Calculated properties

| crystal | space group | functional | cell volume per atom [A^3/atom] | measured |
|---|---|---|---|---|
| Ga2In2SSe3 | P3m1 | PBE+D3(BJ) | 26.0 | - |
| rock-salt ScN | Fm-3m | RPBE | 11.7 | volume = 10.94 Å³/atom (diffraction) |
| ordered W0.5Mo0.5Se3 | P4mm | PBE | 34.2 | - |
| GaInScN3 | Cm | LDA | 13.4 | - |
| Al2GaSc3N6 | Amm2 | PET-OMat-S+D3(BJ) (machine-learned potential) | 11.8 | - |
| ordered Sn0.2Si0.8C | I-4 | PET-OMat-S (machine-learned potential) | 11.5 | - |
| tetragonal SrC2 | - | PBEsol | 18.5 | volume = 19.09 Å³/atom (diffraction) |
| Ni3Co4Mo | P-4m2 | PBE | 11.3 | - |